Calculated properties

DFT-r2SCAN predicts that As2AuY (Cmce) has a mean atomic volume of 20.6 Å3/atom.

r2SCAN+rVV10 predicts that Cl6PdU (C2/m) has a mean atomic volume of 26.0 Å3/atom.

DFT-r2SCAN gives CrPt2Rh9 (P4/mmm) a mean atomic volume of 13.9 Å3/atom.

DFT-r2SCAN gives B2Eu3N3Rh2 (I4/mmm) a mean atomic volume of 14.1 Å3/atom.

DFT-r2SCAN predicts that FN2Pu2 (C2/m) has a mean atomic volume of 15.4 Å3/atom.

DFT-r2SCAN gives Ba2O10P2U (C2/m) a mean atomic volume of 15.7 Å3/atom. When it is measured, the volume is 15.35 Å³/atom (293 K, diffraction).

r2SCAN+U+rVV10 predicts that Na5TiCl8 (Cmmm) has a mean atomic volume of 24.0 Å3/atom.

r2SCAN+rVV10 gives Fr2Se3Zn2 (C2/m) a mean atomic volume of 31.0 Å3/atom.

r2SCAN+rVV10 gives Cl3H4InN (P1) a mean atomic volume of 17.4 Å3/atom.

DFT-r2SCAN predicts that AcCsO8S2 (P2_1/m) has a mean atomic volume of 16.5 Å3/atom.

DFT-r2SCAN gives LaAuIn2 (I4/mmm) a mean atomic volume of 25.6 Å3/atom.

DFT-r2SCAN predicts that Cu2LaNi (P-1) has a mean atomic volume of 17.0 Å3/atom.

DFT-r2SCAN predicts that AuNiSn2 (Pmmn) has a mean atomic volume of 20.0 Å3/atom.

DFT-r2SCAN predicts that Rh6SnW (P4/mmm) has a mean atomic volume of 14.6 Å3/atom.

DFT-r2SCAN gives La4Rh3 (R-3m) a mean atomic volume of 25.8 Å3/atom. Measurements on La4Rh3 (I-43d) find a volume of 25.70 Å³/atom (diffraction).

r2SCAN+U gives BiCeFe2O6 (Pc) a mean atomic volume of 12.1 Å3/atom.

DFT-r2SCAN predicts that Eu2H10Mg3 (C2/m) has a mean atomic volume of 11.0 Å3/atom.

r2SCAN+rVV10 predicts that BiEu2Rb2Sb (P4mm) has a mean atomic volume of 43.8 Å3/atom.

DFT-r2SCAN gives Ni3Pd (P6_3/mmc) a mean atomic volume of 11.8 Å3/atom.

DFT-r2SCAN gives Na7O24S6Ta (R-3) a mean atomic volume of 13.1 Å3/atom.

DFT-r2SCAN predicts that PdIrTe3 (Cmc21) has a mean atomic volume of 23.5 Å3/atom.

DFT-r2SCAN gives AuLaY2 (Pnma) a mean atomic volume of 30.8 Å3/atom.

r2SCAN+rVV10 gives Br2Cl2OTaTl (C2) a mean atomic volume of 25.8 Å3/atom.

DFT-r2SCAN predicts that BaHg2ZnF8 (P2/m) has a mean atomic volume of 15.4 Å3/atom.

DFT-r2SCAN gives AsC2SiV4 (P-6m2) a mean atomic volume of 11.5 Å3/atom.

DFT-r2SCAN predicts that Ag2CuPuO6 (C2/m) has a mean atomic volume of 13.1 Å3/atom.

DFT-r2SCAN gives Al4IrNi2Ru (R-3m) a mean atomic volume of 12.7 Å3/atom.

DFT-r2SCAN gives CoFe3Zr2 (R-3m) a mean atomic volume of 14.8 Å3/atom.

DFT-r2SCAN gives Ga3IrZr2 (Cm) a mean atomic volume of 17.4 Å3/atom.

DFT-r2SCAN predicts that HoCuS2 (Pnma) has a mean atomic volume of 20.4 Å3/atom. Experimentally, it has a volume of 20.76 Å³/atom (diffraction).

DFT-r2SCAN gives Dy2MgSi2 (P4/mbm) a mean atomic volume of 21.6 Å3/atom. In experiments on Dy2MgSi2 (P4/mbm), the volume is 21.36 Å³/atom (diffraction).

r2SCAN+rVV10 gives C20H20CdN2O8 (P-1) a mean atomic volume of 9.2 Å3/atom.